DFT results

We ran DFT-PBEsol on Ni$_3$Ag$_3$Ga$_2$ (#47) and found that its formation energy per atom is -0.07 eV atom⁻¹.
When HfScIr$_2$ (#131) is calculated with r²SCAN+rVV10, the average DOS within approximately ±0.4 eV of the Fermi level is 0.659 states/eV per atom and the relative energy vs. Fm-3m ordering is 5.395 meV/atom.
We ran PET-MAD-S 1.6 (machine-learned potential) on Hf$_2$PdZn (#225) and found that its elastic stiffness coefficient c$_{11}$ is 118.5 GPa, its elastic stiffness coefficient c$_{12}$ is 136.8 GPa and its elastic stiffness coefficient c$_{44}$ is 34.96 GPa.
When C4H10N2O4 (P212121) (-1% biaxial strain in the (001) plane) is calculated with HSE06+D3, the calculated band gap E$_g$ is 6.61 eV. In experiments on unstrained C4H10N2O4 (P212121), the optical gap is 5.1 eV (single crystal, UV-vis absorbance and diffuse reflectance edge).
We ran DFT-PBEsol on MnCuS$_2$ (#166) and found that its mass per unit volume is 4.826 g/cc, its avg. NN distance r$_{NN}$ is 2.174 Å, its a-axis length is 3.251 Å, its unit-cell edge length c is 20.59 Å and its ⟨d⟩ from the Cu site to its 2 NNs is 2.139 Å.
We ran DFT-r2SCAN on Pt$_2$Ge$_2$TeSe (#4) and found that its a-axis length is 6.183 Å, its cell length b is 6.188 Å, its unit-cell edge length c is 6.186 Å, its mass per unit volume is 10.41 g/cc, its avg. NN distance r$_{NN}$ is 2.521 Å and its conventional unit cell angle β is 90.79 °.
When InF3 (R-3c) is calculated with HSE06@PBE, the calculated smallest valence-to-conduction band gap at the same k-point is 6.395 eV. In the lab, it shows a band gap of 8.2 eV.
We ran DFT-PBEsol on Fe$_6$ZrGe$_4$ (#166) (parallel spin configuration) and found that its average volume per atom is 12.7 Å^3/atom.